Computed values

| compound | symmetry | case | theory | remark | result | expt. |
|---|---|---|---|---|---|---|
| Y4C2PI | R-3m, No. 166 | - | r2SCAN+rVV10 | - | net magnetization 0.00 μ_B/atom | - |
| Cu with 0.17% Nb, 60 nm grains and Σ5(310) boundaries | - | - | PBE segregation energy in McLean's isotherm | - | intragranular solute concentration 0.000 at% | - |
| CuRhSnS4 | Imma, No. 74 | - | r2SCAN | - | volumetric mass density 5.25 g/cc; E_compound − E_competing phases -62 meV atom⁻¹; E_coh 4.08 eV/atom | - |
| HfO2: monoclinic HfO2 with 1 C, 1 N and 1 H added, and 1 O removed, structure bf05fa | - | - | PBEsol | - | energy referenced to the starting point -7.11 eV | - |
| Ba3PbNd8Pd4O20 | Pnc2, No. 30 | - | r2SCAN | 4f moments left out | net magnetization 0.00 μ_B/atom | - |
| CdCl2 | Pnnm, No. 58 | - | r2SCAN+D4 | - | volume 24.6 Å³ per atom | CdCl2 (R-3m): volume 24.94 Å³/atom (diffraction) |
| LiCaRu4P4 | Cmmm | - | r2SCAN | - | volumetric mass density 6.22 g/cc; E_compound − E_competing phases 11 meV atom⁻¹; E_coh 5.12 eV/atom; DOS at the Fermi level 0.37 per eV per atom | - |
| Cs2CF6 | P-4 | - | r2SCAN | - | net magnetization 0.00 μ_B/atom | - |
| KTlCO3 | C2/c, No. 15 | - | r2SCAN | - | formation energy -1.56 eV/atom | - |
| YTi6Rh3 | Cmcm, No. 63 | - | r2SCAN | - | volume 17.1 Å³ per atom | - |
| La2NiCu | Fm-3m, No. 225 | (210) face, no spin | r2SCAN | - | surface formation energy 0.81 J m-2 | - |
| Bi2OS2 | P4/nmm, No. 129 | - | r2SCAN+rVV10 | - | formation energy -0.79 eV/atom | - |